- pyrite PtN2: DFT-r2SCAN (remark: without LO-TO splitting) highest phonon wavenumber at q = 0 (without LO–TO splitting) 903 cm^-1 [experiment: highest zone-centre phonon 892 cm⁻¹ (Raman)]
- LiInSnTe3Se (space group #1): PBE0-1/3 B0 20 GPa